DFT results

| Crystal | Symmetry | Case | experiment | Method | Remark | Top optical phonon [cm⁻¹] |
|---|---|---|---|---|---|---|
| yttrium orthoaluminate | P3m1, No. 156 | - | - | GAM | without LO-TO splitting | 784 |
| cubic boron arsenide | - | +1.5% uniaxial deformation along [001] | unstrained BAs (zinc blende, F-43m): highest zone-centre phonon 697.7 cm⁻¹ (single crystal, Raman spectroscopy) | GFN1-xTB (tight binding) | without LO-TO splitting | 696 |